DFT results

According to SevenNet-0 (machine-learned potential), Mg5S4Te (space group I-4m2) has an atomic volume of 25.1 A^3/atom. At the PBEsol level, Rb2ZnCl4 (space group I4/mmm) shows an atomic volume of 27.7 A^3/atom. In the lab, Rb2ZnCl4 (Pnma) shows a volume of 29.95 Å³/atom (diffraction). According to r²SCAN, BeHF (space group I2_12_12_1) ((100)-plane biaxial strain: -2%) has an atomic volume of 10.0 A^3/atom. At the PBEsol level, HfTiW6 (space group Cmmm) shows an atomic volume of 16.0 A^3/atom.